SOGGA11 run on Ti₃TaWC₅ (space group R3m) finished: N(E) within ~0.4 eV of E_F = 0.299 states/eV per atom
PET-MAD-S 1.6 (machine-learned potential) run on Tl₂Pb₂Se₃(110) surface (space group C2/m), t_film = 8.2 Å finished: surface energy σ = 0.27 J/m2
r2SCAN run on In₆Al₂P₅As₃ (space group P1), substitutional Sn on the P site (Sn_P) (site 3 of 5), site fraction 1/10 (remark: doubtful) finished: total magnetic moment per cell = 0.333 μ_B, maximum local spin moment = 0.053 μ_B
HSEsol+SOC run on Sr₂AuCu (space group P2₁/m) finished: calculated E_g = 0.00 eV
HSE06 run on TiPd₇(100) surface (space group I4/mmm), t_film = 7.7 Å (remark: doubtful: it includes the strain energy of another functional's geometry) finished: surface energy σ = 1.63 J/m2
PBEsol run on Ti₂WCo₃Al₂Ge (space group Pm) finished: density = 8.032 g/cc, nearest-neighbor distance averaged over all atoms = 2.414 Å, lattice constant a = 5.946 Å, lattice parameter b = 3.927 Å, unit-cell edge length c = 5.955 Å, lattice parameter β (conventional cell) = 119.9 degrees
HSE06+D3(BJ) run on TiSnSe₄ (space group C2/m), sheet, layer count 2 finished: E_vac − E_F = 6.08 eV
HSE06 run on sodium hexafluorobismuthate (NaBiF₆) (space group R3̄), neutral missing F atom (v_F), 32 atoms per supercell finished: calculated width of the largest electronic gap close to E_F = 3.490 eV, calculated ε(lowest unoccupied) − ε(highest occupied) = 1.857 eV, total magnetic moment per cell = 1 μ_B, maximum local spin moment = 0.167 μ_B
r2SCAN run on MgZr₆N (space group P1̄) finished: lattice constant a = 5.280 Å, lattice parameter b = 5.852 Å, unit-cell edge length c = 5.939 Å
LDA run on SrZrO3 (space group Pmc21) finished: E_f = -3.67 eV/atom; vs expt.: SrZrO3 (orthorhombic perovskite, Pnma): formation enthalpy = -1768 kJ/mol (powder, 298.15 K, emf third-law analysis combined with binary oxide data)
PBEsol run on NaCr₅Se₈ (space group C2/m), neutral Se self-interstitial (Seᵢ), 28-atom host supercell, chemical potentials taken from the elemental phases finished: formation energy = 1.24 eV
r2SCAN run on Ge₂HfTiO₆ (space group R3m), neutral missing Ge atom (v_Ge) (site 2 of 2), 40-atom host supercell, chemical potentials taken from the elemental phases finished: formation energy = 1.56 eV